Simulation summary

- NaCl-type CsF: rev-vdW-DF2 average volume per atom 27.0 Å3/atom; vs lab value: volume 27.11 Å³/atom (diffraction)
- LiBaB₉O₁₅ (R3̄c, no. 167): HSEsol average volume per atom 11.3 Å3/atom; vs lab value: volume 11.43 Å³/atom (diffraction)
- Li₂SiO₃ (Cmc2₁, no. 36): DFT-PBE average volume per atom 10.1 Å3/atom; vs lab value: volume 9.84 Å³/atom (diffraction)
- alpha-GeSe (Pnma, no. 62): DFT-HSE06 average volume per atom 24.1 Å3/atom; vs lab value: volume 22.57 Å³/atom (diffraction)
- C15 TaV₂ (Fd3̄m, no. 227): revTPSS average volume per atom 14.7 Å3/atom; vs lab value: volume 15.29 Å³/atom (diffraction)
- IrGe (Pnma, no. 62): HSEsol average volume per atom 15.1 Å3/atom; vs lab value: volume 15.37 Å³/atom (diffraction)
- BSb (F-43m): r2SCAN+D4 average volume per atom 17.9 Å3/atom
- Rb₅Li₆B₁₁O₂₂ (C2, no. 5): DFT-r2SCAN average volume per atom 12.4 Å3/atom; vs lab value: volume 12.34 Å³/atom (153 K, diffraction)
- Gd₅Si₃ (P6₃/mcm, no. 193): vdW-DF-cx average volume per atom 24.7 Å3/atom; vs lab value: volume 25.19 Å³/atom (diffraction)
- scheelite-type SrMoO4 (I41/a): vdW-DF-cx average volume per atom 14.5 Å3/atom; vs lab value: volume 14.71 Å³/atom (diffraction)
- SrAuSi3 (I4mm): BEEF-vdW average volume per atom 19.8 Å3/atom
- tetragonal KO2 (I4/mmm): revPBE+D3 average volume per atom 17.8 Å3/atom; vs lab value: volume 18.16 Å³/atom (diffraction)
- Y-123 (Ba₂YCu₃O₇): RPBE average volume per atom 14.2 Å3/atom; vs lab value: volume 13.30 Å³/atom (diffraction)
- GdIr2 (Fd-3m): AM05 average volume per atom 17.6 Å3/atom; vs lab value: volume 17.93 Å³/atom (diffraction)
- Tl₂SnS₃ (C2/m, no. 12): vdW-DF3-opt2 average volume per atom 27.2 Å3/atom; vs lab value: volume 27.15 Å³/atom (diffraction)
- cubic SrCl₂: DFT-PBEsol average volume per atom 27.5 Å3/atom; vs lab value: volume 28.30 Å³/atom (diffraction)